Simulation summary

1. monoclinic GeNi3PtSi3 (Pm, #6), +1.2% uniaxial strain along [010]: DFT-PBEsol unit-cell parameter a 5.220 Å, unit cell dimension b 3.486 Å, unit-cell parameter c 5.711 Å, mass density 8.435 g/cm^3, mean nearest-neighbor separation 2.318 Å, shortest Pt–neighbor distance in the first coordination shell 2.364 Å
2. CuCrO2 (C2/m): DFT-PBEsol unit-cell parameter a 4.930 Å, unit cell dimension b 2.958 Å, unit-cell parameter c 5.962 Å, mass density 5.836 g/cm^3, mean nearest-neighbor separation 1.872 Å, β (conventional cell) 105.1 °
3. tetragonal Ag2PbSnTe4 (I-4, #82): DFT-PBEsol unit-cell parameter a 6.513 Å, unit-cell parameter c 13.42 Å, mass density 6.136 g/cm^3, mean nearest-neighbor separation 2.803 Å, shortest Te–neighbor distance in the first coordination shell 2.749 Å, distance from Te to its farthest first-shell neighbor 3.104 Å
4. orthorhombic ordered W0.5Mo0.5Se2 (Pmma, #51), -0.5% biaxial strain in the (001) plane: PBE+D3(BJ) unit-cell parameter a 12.70 Å, unit cell dimension b 3.262 Å, unit-cell parameter c 5.688 Å, mass density 8.398 g/cm^3, mean nearest-neighbor separation 2.527 Å, shortest Mo–neighbor distance in the first coordination shell 2.525 Å
5. hexagonal MoN2Ti (P-6, #174): DFT-PBEsol unit-cell parameter a 5.060 Å, unit-cell parameter c 5.530 Å, mass density 6.982 g/cm^3, mean nearest-neighbor separation 2.007 Å, shortest N–neighbor distance in the first coordination shell 1.966 Å, distance from N to its farthest first-shell neighbor 2.093 Å
6. KO3Br (R3m): DFT-PBE unit-cell parameter a 6.049 Å, unit-cell parameter c 8.788 Å, mass density 2.988 g/cm^3, mean nearest-neighbor separation 1.930 Å, shortest Br–neighbor distance in the first coordination shell 1.691 Å, distance from Br to its farthest first-shell neighbor 1.691 Å; vs measured: a = 6.01, c = 8.162 Å (295 K, powder X-ray diffraction), density 3.27 g/cm³ (hexagonal, 298 K)
7. tetragonal Ba3HfO9Ti2 (P4mm, #99), -2% uniaxial strain along [001]: DFT-PBE unit-cell parameter a 4.108 Å, unit-cell parameter c 12.08 Å, mass density 6.761 g/cm^3, mean nearest-neighbor separation 2.176 Å, shortest Hf–neighbor distance in the first coordination shell 2.054 Å, distance from Hf to its farthest first-shell neighbor 2.126 Å
8. spinel Al2S4Zn: DFT-PBEsol unit-cell parameter a 9.975 Å, mass density 3.314 g/cm^3, mean nearest-neighbor separation 2.343 Å; vs measured: a = 10.009 Å (α, spinel, single crystal), density 3.306 g/cm³ (spinel, X-ray density)
9. rhombohedral ordered Na0.5Li0.5TaS3 (R32, #155): DFT-PBEsol unit-cell parameter a 6.510 Å, unit-cell parameter c 16.19 Å, mass density 4.898 g/cm^3, mean nearest-neighbor separation 2.441 Å, shortest Ta–neighbor distance in the first coordination shell 2.393 Å, distance from Ta to its farthest first-shell neighbor 2.440 Å
10. EuSi4O9 (P-6c2): PBE+U unit-cell parameter a 6.464 Å, unit-cell parameter c 9.495 Å
11. rhombohedral Sb2Te3 (R-3m, #166), at 6 GPa: PBE+D3(BJ) unit-cell parameter a 4.127 Å, unit-cell parameter c 28.81 Å, mass density 7.341 g/cm^3, mean nearest-neighbor separation 2.969 Å, shortest Sb–neighbor distance in the first coordination shell 2.946 Å, distance from Sb to its farthest first-shell neighbor 3.060 Å; vs measured: Sb2Te3 (hexagonal, R-3m) at ambient pressure: a = 4.25, c = 30.48 Å; Sb2Te3 (tellurantimony, R-3m) at ambient pressure: density 6.511 g/cm³ (calculated from cell, X-ray)
12. Ti2TaNbW4 (P2/m), +1.5% uniaxial strain along [100]: DFT-PBEsol unit-cell parameter a 2.812 Å, unit cell dimension b 8.919 Å, unit-cell parameter c 5.231 Å, mass density 14.21 g/cm^3, mean nearest-neighbor separation 2.724 Å, shortest Ti–neighbor distance in the first coordination shell 2.734 Å